Computed values

lanthanum aluminum zirconium oxide (LaAlZrO5) [Amm2, No. 38], at 6 GPa
functional: MS2
theoretical energy band gap: 3.8 eV

AgNCO [R3m, No. 160]
functional: HSE06@PBE
theoretical minimum direct energy gap: 3.250 eV

pyrite-type NiAs2
functional: PET-OMAD-S (machine-learned potential)
longitudinal sound speed in the polycrystalline material: 5.115 km s⁻¹
isotropic aggregate VS: 2.687 km s⁻¹
θD from the mean sound velocity: 358.1 K

LiTaO3 [R-3c]
functional: SevenNet-l3i5 (machine-learned potential)
remark: without LO-TO splitting
highest Γ-point phonon frequency: 887 cm^-1

copper gallium chloride (CuGaCl4) [Cmmm, No. 65], at 8 GPa
functional: PBEsol
cell length a: 7.644 Å
cell parameter along the b axis: 8.040 Å
c-axis lattice parameter: 3.476 Å
crystal density: 4.277 g/cm^3
⟨dNN⟩: 2.315 Å
smallest first-neighbour distance of copper: 2.331 Å

In3Sb3SeTe8 [Cm, No. 8], ε_biax = -1.6% in the (001) plane
functional: PBE+D3(BJ)
energy difference ΔE with respect to the unstrained lattice: 3.105 meV atom⁻¹
half-trace of the in-plane stress tensor (compression negative): -1.030 GPa

orthorhombic BaI2, ε_biax = +4.5% in the (001) plane
functional: PBE
frequency of the lowest Γ-point optical mode (negative values denote imaginary frequencies): 13.36 cm^-1

RbBr [Pm-3m], -1% biaxial strain in the (001) plane
functional: LDA
mean high-frequency relative permittivity: 3.196
n∞ (orientational average): 1.788
birefringence Δn (ne − no): 0.003
observed: unstrained RbBr (Fm-3m): refractive index = 1.553 (powder, at 589 nm, grain immersion in white light); unstrained RbBr (phase not stated): electronic permittivity = 2.3 (from n squared)

TiPbCSn [P3m1, No. 156], at 1 GPa
functional: PBEsol
cell length a: 3.389 Å
c-axis lattice parameter: 16.20 Å
crystal density: 7.951 g/cm^3
⟨dNN⟩: 2.386 Å
smallest first-neighbour distance of tin: 2.113 Å
distance from tin to the furthest atom in its first coordination sphere: 2.130 Å

half-Heusler IrMnSb, +2.4% strain along [001], no Poisson relaxation
functional: revPBE
magnetization M: 1.0 μB/atom
observed: unstrained IrMnSb (C1_b half-Heusler, F-43m): saturation moment per atom = 1.27 μB

Zr4GeSb7 [Pm, No. 6], ε_biax = +1.6% in the (001) plane
functional: r²SCAN
density of states within about 0.4 eV of the Fermi energy: 0.291 states/eV per atom
energy difference ΔE with respect to the unstrained lattice: 7.127 meV atom⁻¹
half-trace of the in-plane stress tensor (compression negative): 2.948 GPa

yttrium scandium indium arsenide (Y3Sc2InAs6) [P3m1, No. 156]
functional: PBEsol
incompressibility: 84 GPa